{"compound": "monoclinic MgAu3Mn", "space_group": "P2_1/m", "method": "r²SCAN", "total magnetic moment per atom [μ_B/atom]": 0.86}
{"compound": "orthorhombic Mg4BeSe3Te2", "space_group": "Imm2", "method": "GGA-PBEsol", "formation enthalpy [eV/atom]": -0.91}
{"compound": "orthorhombic YCaSe2", "space_group": "Imma", "method": "r²SCAN", "average volume per atom [A^3/atom]": 24.8}
{"compound": "monoclinic AlScAg2S2Te2", "space_group": "C2", "method": "HSE", "ρ_calc [g/cm³]": 4.605, "mean nearest-neighbour distance [Å]": 2.471, "cell parameter a [Å]": 8.504, "unit-cell parameter b [Å]": 11.71, "lattice parameter c [Å]": 6.115, "conventional unit-cell parameter β [degrees]": 134.0}
{"compound": "rhombohedral Au3Sr", "space_group": "R-3m", "method": "HSE12s", "DOS within ~0.2 eV of EF [states/eV per atom]": 0.279, "avg. Fermi velocity vF [10⁵ m/s]": 9.137}
{"compound": "rhombohedral Al6PAs5", "space_group": "R3", "method": "GGA-PBEsol", "calculated min. direct gap [eV]": 1.786}
{"compound": "Fe2NiSn3", "space_group": "Cmmm", "method": "r²SCAN", "K0 [GPa]": 83}
{"compound": "monoclinic Bi2Te3", "space_group": "C2/m", "system": "under an applied pressure of 2 GPa", "method": "GFN1-xTB (tight binding)", "average volume per atom [A^3/atom]": 27.0, "experiment": "Bi2Te3 (R-3m) at ambient pressure: volume = 33.95 Å³/atom (diffraction)"}
{"compound": "FeCo3Pt", "space_group": "P21/m", "system": "+1.5% biaxial strain in the (001) plane", "method": "GGA-PBEsol", "total magnetic moment per atom [μ_B/atom]": 1.60}
{"compound": "orthorhombic CrMo2W2C5", "space_group": "Amm2", "system": "(001) biaxial strain, ε = -1.5%", "method": "r²SCAN", "average volume per atom [A^3/atom]": 9.8}
{"compound": "orthorhombic Pb3HgSe2Te2", "space_group": "Cmmm", "method": "revTPSS", "average volume per atom [A^3/atom]": 30.3}
{"compound": "TaGe2", "space_group": "C2/m", "method": "GGA-PBEsol", "DOS within ~0.2 eV of EF [states/eV per atom]": 0.534}
{"compound": "tetragonal Y2Ca2O4IBr", "space_group": "P4mm", "method": "r²SCAN", "hole effective mass (harmonic mean over directions) [m_0]": 1.585}
{"compound": "Nb3SeS", "space_group": "Cmcm", "method": "r2SCAN+D3(BJ)", "calculated energy band gap [eV]": 0.00}
{"compound": "Sc2Ru4GaZn", "space_group": "P4/mmm", "method": "GGA-PBEsol", "formation enthalpy [eV/atom]": -0.27}
{"compound": "tetragonal Ti4N5", "space_group": "I4/m", "method": "optB88-vdW", "DOS within ~0.2 eV of EF [states/eV per atom]": 0.240}